First-principles data

Na₂CdGe₂S₆ (#9) by PBE0 => average volume per atom 24.8 A^3/atom; vs experiment: volume = 23.99 Å³/atom (296 K, diffraction)